Within r²SCAN+rVV10, GdBiI$_{5}$Br in No. 1 (remark: the magnetic order is undecided) is found to have a highest magnetic moment on any atom of 6.98 μ_B, a magnetization of 0.24 T and an energy by which FM order is favored over the best competing order of 0.0 meV per magnetic atom. Within PBE force theorem, Rb$_{2}$AgF$_{4}$ in No. 64 (transition: Curie) is found to have a paramagnetic Curie temperature θ$_{p}$ (force theorem) of 36 K. PbCu$_{2}$Mn$_{2}$Fe$_{2}$S$_{7}$ in No. 5 was studied in r2SCAN, where its formation energy equals -0.66 eV atom⁻¹. Experimentally, SrMg2 (P63/mmc) has a volume of 31.40 Å³/atom (diffraction). Within r2SCAN, C14 SrMg$_{2}$ in No. 194 is found to have an average volume per atom of 31.4 A^3/atom. Within HSEsol, potassium phosphide (K$_{3}$P) in No. 185 is found to have a calculated bandgap energy of 0.84 eV. Within PBE, Mn3Zn in Pm-3n is found to have a formation energy of 0.13 eV atom⁻¹. Within r²SCAN+U, LiCrF4 in C2 is found to have a formation energy of -3.09 eV atom⁻¹. LaIrSbH$_{2}$ in No. 194 was studied in r2SCAN, where its calculated density equals 9.61 g/cm³, its E$_{coh}$ equals 4.48 eV atom⁻¹ and its N(E$_{F}$) equals 0.26 per eV per atom. Within r2SCAN, Sc$_{4}$Sn$_{3}$S$_{12}$ in No. 10 is found to have a calculated smallest valence-to-conduction band separation at the same k-point of 1.27 eV. Within r2SCAN, PmMg$_{9}$Cd$_{6}$Bi$_{11}$ in No. 6 is found to have an average volume per atom of 31.4 A^3/atom. MnCr$_{2}$Se$_{3}$S in No. 8 was studied in r2SCAN, where its average volume per atom equals 19.8 A^3/atom. Within r2SCAN, Ba$_{5}$Bi$_{3}$ in No. 193 is found to have a highest magnetic moment on any atom of 0.06 μ_B and a magnetization of 0.03 T.